Computed values

As measured, bulk GeO2 (rutile, P42/mnm) has an optical gap of 5.35 eV (direct-allowed transition). We ran DFT-PBE on α-cristobalite germanium dioxide(001) (film thickness 11.0 Å) and found that its calculated minimum direct band gap is 1.905 eV.
When LiBeAs(100) in P4/nmm (film thickness 3.7 Å) is calculated with DFT-HSE06, the calculated minimum direct band gap is 2.073 eV.
Measurements on bulk SiC (3C, F-43m) find a smallest direct gap of 6.0 eV (298 K). We ran DFT-PBEsol on 3C-silicon carbide(110) in F-43m (15.4 Å slab, dangling bonds saturated with H) and found that its calculated minimum direct band gap is 1.573 eV.
We ran DFT-HSE06 on In2TeS(100) in Pmn2_1 (film thickness 8.4 Å) and found that its calculated minimum direct band gap is 1.520 eV.
We ran optB88-vdW on a nanosheet of TiSn2S6 in C2/m (2-layer-thick film) and found that its calculated minimum direct band gap is 0.907 eV.
When the (11-20) surface of Al2AsSb in R3m (4.2 Å film) is calculated with DFT-PBEsol, the calculated minimum direct band gap is 1.870 eV.
We ran r2SCAN+D3(BJ) on Al8Te2Se3S3 in Cm and found that its calculated minimum direct band gap is 1.565 eV.
In the lab, bulk ZnSe (wurtzite, P63mc) shows a band gap of 2.8 eV (0 K, direct). We ran HSE06@PBE on 2H-zinc selenide(10-10) (film thickness 7.0 Å) and found that its calculated minimum direct band gap is 2.751 eV.
Experiment gives bulk InSb (zincblende, F-43m) a band gap of 0.17 eV (300 K). We ran DFT (LDA) on the (11-20) surface of wurtzite InSb in P63mc (4.7 Å film) and found that its calculated minimum direct band gap is 1.393 eV.
Measurements on Al2O3 (R-3c) find a band gap of 8.8 eV. We ran HSE06@PBE on theta-alumina in C2/m and found that its calculated minimum direct band gap is 7.025 eV.
We ran DFT-HSE06 on a (11-20)-oriented surface of bismuth antimonide (BiSb) in R3m (film thickness 8.8 Å) and found that its calculated minimum direct band gap is 0.576 eV.
In the lab, Si0.2Ge0.8 (hexagonal (lonsdaleite, 2H) random alloy, P63/mmc) shows a band gap of 0.57 eV (nanostructure, 4 K, photoluminescence). We ran DFT-PBE on Ge4Si(100) in C2/m (17.4 Å slab, dangling bonds saturated with H) and found that its calculated minimum direct band gap is 0.817 eV.
When GaAlNP(11-20) in P3m1 (film thickness 7.0 Å) is calculated with HSEsol, the calculated minimum direct band gap is 2.103 eV.
In experiments on AlGa2N3 (alloy, P63mc), the band gap is 4.09 eV (film, photoluminescence peak). When AlGa2N3(100) in Imm2 (film thickness 9.5 Å) is calculated with HSE06@PBE, the calculated minimum direct band gap is 3.325 eV.
Measurements on CsBr (Pm-3m) find a band gap of 7.3 eV. We ran DFT-PBEsol on B2 cesium bromide and found that its calculated minimum direct band gap is 4.425 eV.
We ran B3LYP+D4 on CdHgTe2(11-20) in P3m1 (film thickness 9.2 Å) and found that its calculated minimum direct band gap is 2.171 eV.
We ran DFT-PBEsol on ScZnInO4 in R3m and found that its calculated minimum direct band gap is 1.826 eV.
When the (110) surface of SnGe in F-43m (8.7 Å film, hydrogen-capped) is calculated with DFT-HSE06, the calculated minimum direct band gap is 1.574 eV.
We ran HSE06@PBE on a nanosheet of BiSbTe3 in P2_1/m (2-layer-thick film) and found that its calculated minimum direct band gap is 0.744 eV.
When GeSi2(100) in C2/m (5.9 Å slab, dangling bonds saturated with H) is calculated with DFT-PBE, the calculated minimum direct band gap is 1.516 eV.
We ran DFT-r2SCAN on Cd5S4Se(100) in Imm2 (film thickness 8.3 Å) and found that its calculated minimum direct band gap is 2.061 eV.
Experimentally, bulk ZrNCl (R-3m) has a smallest direct gap of 3.4 eV (at an unstated temperature, by optical absorption). When a sheet of ZrNCl in R-3m (1 layer) is calculated with LDA (VWN), the calculated minimum direct band gap is 2.076 eV.
When a nanosheet of TiSn3S7Se in Cm (2-layer-thick film) is calculated with DFT-HSE06, the calculated minimum direct band gap is 1.317 eV.
We ran DFT-PBEsol on In3Ga2P4As(11-20) in R3m (film thickness 6.2 Å) and found that its calculated minimum direct band gap is 0.716 eV.
When Sc2AlN3(10-10) in P-3m1 (film thickness 8.1 Å) is calculated with DFT-PBEsol, the calculated minimum direct band gap is 0.818 eV.
We ran HSEsol on Ga2AlAs2Sb(010) in Imm2 (film thickness 6.2 Å) and found that its calculated minimum direct band gap is 1.053 eV.
When bulk In2O3 (bixbyite, Ia-3) is measured, the band gap is 2.9 eV (direct). When the (10-11) surface of corundum-type In2O3 in R-3c (9.2 Å film) is calculated with HSE06@PBE, the calculated minimum direct band gap is 2.191 eV.
In the lab, AgGaO2 (Pna21) shows a band gap of 2.19 eV (powder). We ran HSE06@PBE on 3R-silver gallium oxide and found that its calculated minimum direct band gap is 3.409 eV.
When a (11-20)-oriented surface of cesium dichloroiodide (CsICl2) in R-3m (film thickness 6.0 Å) is calculated with PBE+D3, the calculated minimum direct band gap is 2.558 eV.
Experimentally, BaS (Fm-3m) has a smallest direct gap of 3.94 eV (NaCl type, single crystal, 2 K, direct gap at X point). When rock-salt barium sulfide in Fm-3m is calculated with DFT-HSE06, the calculated minimum direct band gap is 3.252 eV.
In the lab, bulk Si3N4 (cubic spinel, Fd-3m) shows a band gap of 4.8 eV (powder, soft X-ray absorption and emission spectroscopy). When beta-silicon nitride(0001) in P6_3/m (film thickness 7.3 Å) is calculated with DFT-HSE06, the calculated minimum direct band gap is 3.224 eV.
Measurements on bulk CdCl2 (R-3m) find a band gap of 6.4 eV (single crystal, near-normal-incidence reflectance). When a nanosheet of cadmium chloride (CdCl2) in R-3m (4-layer-thick film) is calculated with rev-vdW-DF2, the calculated minimum direct band gap is 3.475 eV.